Task: estimate the DFT-HSE06 result for BiNbO4 (bismuth niobate) (C2/c) (+1% biaxial strain parallel to (001)).
Answer: theoretical lowest direct bandgap 3.952 eV
When BiNbO4 (P-1) is measured, the optical gap is 3.36 eV (at an unstated temperature, by diffuse reflectance, on a polycrystal).

Task: estimate the DFT-HSE06 result for Ag1 Cu2 P1 Se4 (I-42m).
Answer: electron band mass 0.13 m_e

Task: estimate the TPSS result for hcp calcium (remark: doubtful: it includes the strain energy of another functional's geometry).
Answer: structural energy difference ΔE relative to the fcc phase 1.73 meV per atom

Task: estimate the DFT (LDA) result for W2Nb (Cmcm) (-2.4% biaxial strain in the (100) plane).
Answer: atomic volume 16 Å³/atom

Task: estimate the DFT-PBEsol result for Ba1 Hg3 La2 (P4/mmm) (at the lattice parameters of CaLa2Hg3).
Answer: N(E) within ~0.2 eV of EF 1.022 states/eV per atom

Task: estimate the DFT-r2SCAN result for ZrTiIr6 (P4/mmm).
Answer: 300 K lattice-scattering resistivity in the basal plane 14.35 μΩ-cm, phonon contribution to the c-axis resistivity at 300 K 12.54 μΩ-cm, electron-phonon interaction constant lambda 0.408 and 300 K electron mean free path 8.117 nm

Q: What does BLYP give for Al3 Co2 Ga3 Ti4 (I4/mmm)?
A: The formation energy per atom is -0.4 eV per atom.

Q: What does DFT-PBEsol give for KPtF6 (potassium hexafluoroplatinate(V)) (R-3) (remark: without LO-TO splitting)?
A: The highest-frequency Γ mode without LO–TO splitting is 618 1/cm.